Ru<sub>2</sub>GeGa [P4/mmm, No. 123] was studied in optB86b-vdW, where its cell volume per atom equals 13.7 Å^3/atom.
Hf4Al2CB [P-3m1] was studied in MS-PBEl, where its cell volume per atom equals 17.2 Å^3/atom.
MoTiP<sub>2</sub> [P-3m1, No. 164] was studied in MS2, where its cell volume per atom equals 14.7 Å^3/atom.
Sb<sub>2</sub>BiPTe<sub>2</sub>Se<sub>4</sub> [Cm, No. 8] was studied in SCAN+rVV10, where its cell volume per atom equals 28.8 Å^3/atom.
Within r2SCAN+SOC, M-type TaYO<sub>4</sub> (pressure: 1.5 GPa) is found to have a cell volume per atom of 12.1 Å^3/atom. When TaYO4 (P2/c) at ambient pressure is measured, the volume is 12.21 Å³/atom (diffraction).
Within r2SCAN+D3(BJ), Ga<sub>3</sub>Pd<sub>2</sub> [P-3m1, No. 164] is found to have a cell volume per atom of 15.9 Å^3/atom.
Au3In [Pm-3m] was studied in DFT (r2SCAN), where its cell volume per atom equals 18.4 Å^3/atom. In the lab, Au3In (Pmmn) shows a volume of 17.98 Å³/atom (diffraction).
Within EAM (force field), W2Mo [Cmcm] is found to have a cell volume per atom of 15.9 Å^3/atom.